DFT results

We ran PET-OMAD-S (machine-learned potential) on B1 cadmium(II) telluride (remark: without LO-TO splitting) and found that its highest phonon wavenumber at q = 0 (without LO–TO splitting) is 84 cm^-1. In experiments on CdTe (F-43m), the highest zone-centre phonon is 141 cm⁻¹ (Raman scattering).
When silver gallium ditelluride [C2/m, monoclinic] is calculated with MACE-MPA-0 (machine-learned potential), the cell volume per atom is 25 Å³ per atom. Experiment gives AgGaTe2 (I-42d) a volume of 29.51 Å³/atom (diffraction).
When elemental silicon-I is calculated with HSEsol, the calculated direct gap E_g,dir is 3.315 eV. Measurements on it find a smallest direct gap of 3.5 eV (approximate value).
When ordered Ni2Ge1.5Si1.5 [P-6m2, hexagonal] is calculated with SevenNet-l3i5 (machine-learned potential) (remark: without LO-TO splitting), the highest phonon wavenumber at q = 0 (without LO–TO splitting) is 321 cm^-1.
When Ba2TiSnO6 [P4/mmm, tetragonal] (+0.75% uniaxial strain along [100]) is calculated with PBEsol, the length of lattice vector c is 8.083 angstrom, the mass density is 6.634 g/cm^3, the average nearest-neighbor distance is 2.166 angstrom, the shortest bond length from Ti to its first coordination sphere is 1.943 angstrom, the longest Ti bond length in the first coordination shell is 2.049 angstrom and the average Poisson strain is -0.183 %.
We ran PBE on ordered CdSe0.5S0.5 [P-4m2, tetragonal] and found that its calculated direct gap E_g,dir is 0.835 eV.
When WMo5 [C2/m] is calculated with MACE-MPA-0 (machine-learned potential), the cell volume per atom is 16 Å³ per atom.
We ran PBEsol on B4N3P [Cm, monoclinic] (-1.5% biaxial strain in the (001) plane) and found that its hole effective mass (harmonic mean over directions) is 0.319 m_0, its total energy per atom referenced to zero strain is 7.204 meV per atom and its average in-plane stress (tensile positive) is -10.69 GPa.
We ran PBEsol on Cd4S2SeTe [Cm, monoclinic] and found that its ΔE_f is -0.5 eV/atom.
When chalcopyrite silver gallium diselenide is calculated with PBEsol, the mass density is 5.729 g/cm^3, the average nearest-neighbor distance is 2.470 angstrom, the lattice parameter along the a axis is 5.918 angstrom, the length of lattice vector c is 11.11 angstrom and the Ag-site bond length averaged over the 4 nearest neighbours is 2.601 angstrom. Measurements on it find a density of 5.7 g/cm³ (chalcopyrite, 298 K) and a = 5.97, c = 10.87 Å (experiment).
We ran HSE06@PBE on a sheet of Bi2Se2Te (remark: doubtful) and found that its EA is 4.9 eV.
When CaAl2Si2-type BaMg2As2 is calculated with PBE, the mass density is 4.059 g/cm^3, the average nearest-neighbor distance is 2.853 angstrom, the lattice parameter along the a axis is 4.517 angstrom, the length of lattice vector c is 7.775 angstrom and the As-site bond length averaged over the 4 nearest neighbours is 2.730 angstrom.